Computed values

According to HSEsol, In$_2$AuAg (space group Fm-3m) (at the lattice parameters of Mg$_2$AuAg) has a computed energy band gap of 0.00 eV.
According to r2SCAN+D4, K$_2$SCl$_4$Br$_2$ (space group I4/m) has a computed energy band gap of 1.93 eV.
According to DD-r2SCANH+SOC, CuCdAlS$_3$ (space group Cm) has a computed energy band gap of 2.26 eV.
In the lab, Mg2GeSe4 (orthorhombic, Pnma) at ambient pressure shows a band gap of 2.02 eV (single crystal). At the HSE06 level, Mg2GeSe4 (space group Fd-3m) (at 1.5 GPa) shows a computed energy band gap of 0.24 eV.
According to PBEsol, Ta$_2$WZn (space group P4/mmm) has a computed energy band gap of 0.00 eV.
At the SOGGA level, InB$_3$P$_3$Sb (space group R3m) shows a computed energy band gap of 0.00 eV.
At the HISS level, HfRuTiSi2 (space group I-4m2) (on the lattice of HfRuNiSi2) shows a computed energy band gap of 0.00 eV.
According to WC, CaZn2Al2 (space group I4/mmm) has a computed energy band gap of 0.00 eV.
According to PBE0, Cu$_2$TlAlS$_4$ (space group I-42m) has a computed energy band gap of 1.66 eV.
Experimentally, unstrained Cu (Fm-3m) has a band gap of 0 eV (a metal, no gap). According to r2SCAN+D3(BJ), fcc copper (ε$_{biax}$ = +1.5% in the (110) plane, all other strains zero) has a computed energy band gap of 0.00 eV.
Experiment gives unstrained Cu2ZnSnSe4 (I-4) a band gap of 1.0 eV (direct). At the HSE06 level, Cu$_2$ZnSnSe$_4$ (CZTSe) (space group I-42m) (ε$_{biax}$ = +2% in the (110) plane, all other strains zero) shows a computed energy band gap of 0.49 eV.
According to LDA, Pb$_2$Zn$_2$SSe$_3$ (space group R3m) (remark: doubtful: the gap is so narrow that the bands may be crossed or inverted) has a computed energy band gap of 0.14 eV.